Task: estimate the optB86b-vdW result for In3GaSe2S2 in Cm, No. 8.
Answer: calculated maximum gap around the Fermi energy 1.238 eV and calculated ε(lowest unoccupied) − ε(highest occupied) 1.238 eV

Q: What does hybrid DFT (HSE06) give for K-site Rb in KCNSe in P21/c, #14 (1 of 8 replaced)?
A: The calculated maximum gap around the Fermi energy is 4.670 eV and the calculated ε(lowest unoccupied) − ε(highest occupied) is 4.670 eV.

Q: What does rev-vdW-DF2 give for a Cu-on-Co substitution (CuCo) (next to 6 Co and 6 Pd) in Co2Pd3Ni2 in R3m, No. 160 (with 25% copper)?
A: The density of states within about 0.4 eV of the Fermi energy is 1.228 states/eV per atom, the spin polarization near the Fermi level is -54.74 %, the net magnetic moment of the simulation cell (spin only) is 9.424 μB and the highest spin moment of any atom is 1.892 μB.

When bulk LaVO4 (monoclinic monazite, P21/c) is measured, the band gap is 3.5 eV (powder).
Q: What does HISS give for a (100) slab of LaVO4 (lanthanum orthovanadate) in P4/nbm, No. 125 (8.6-Å-thick slab)?
A: The calculated Eg is 5.20 eV.

Q: What does hybrid DFT (HSE06) give for MgZn3Si4N8 in C2?
A: The density is 4.474 g/cc, the average distance from each atom to its closest neighbor is 1.820 Å, the unit-cell parameter a is 6.332 Å, the cell parameter along the b axis is 8.235 Å, the unit-cell parameter c is 6.332 Å and the conventional-cell β is 90.00 degrees.

Task: estimate the DFT (LDA) result for the (110) Mn2Al surface in I4/mmm, No. 139 (9.7-Å-thick slab).
Answer: density of states within about 0.2 eV of the Fermi energy 0.904 states/eV per atom

Task: estimate the rVV10 result for a free-standing 2D crystal of Sb3AsS6 in P21/m, No. 11 (number of layers: 2).
Answer: average distance from each atom to its closest neighbor 2.486 Å, vertical distance between the top and bottom atoms 22.71 Å and average interlayer distance d 11.15 Å

Q: What does r2SCAN+rVV10 give for a neutral Si-site vacancy (VSi) (site 4 of 7) in Si13C in Imm2, No. 44 (28-atom supercell, C-rich conditions)?
A: The defect formation enthalpy ΔHf is 3.56 eV.

Task: estimate the hybrid DFT (HSE06) result for the (100) Fe2Co5Ge surface in Pbam, No. 55 (7.3-Å-thick slab).
Answer: density of states within about 0.2 eV of the Fermi energy 0.240 states/eV per atom, spin polarization near the Fermi level -4.44 % and highest spin moment of any atom 3.358 μB

Task: estimate the rVV10 result for WMo4S8Se2 in Cm (remark: doubtful: it relaxed to a cell whose proportions differ from the given one's by over 8%).
Answer: calculated maximum gap around the Fermi energy 0.401 eV and calculated ε(lowest unoccupied) − ε(highest occupied) 0.401 eV

Q: What does DFT (LDA) give for ZrRuCoGa in F-43m?
A: The density of states within about 0.4 eV of the Fermi energy is 0.309 states/eV per atom.

Task: estimate the PET-OMat-S (machine-learned potential) result for the (100) Ti2WB2 surface in P4/mbm, No. 127 (12.0-Å-thick slab).
Answer: γ_surf 3.27 J/m^2

Q: What does DFT (r2SCAN) give for the (111) Pd2Ni6N surface in Fm-3m, No. 225 (12.7-Å-thick slab)?
A: The average distance from each atom to its closest neighbor is 2.025 Å, the geometric slab thickness excluding atomic radii is 10.78 Å and the minimum atomic pair distance r_min is 1.841 Å.

Task: estimate the DFT-PBEsol result for a S-on-Se substitution (SSe) (site 2 of 4) in a sheet of Hf2ZrTiSe8 (1 out of 16).
Answer: ΔE_sub -0.39 eV

Q: What does DFT (r2SCAN) give for a neutral Ag interstitial (Ag(i)) in 4H-carborundum in P63mc, No. 186 (72-atom cell, chemical potentials of the pure elements)?
A: The defect formation enthalpy ΔHf is 11.29 eV.

Task: estimate the r2SCAN+SOC result for a neutral Ag vacancy in Au5AgGa in P4/mmm (28-atom cell).
Answer: density of states within about 0.4 eV of the Fermi energy 0.310 states/eV per atom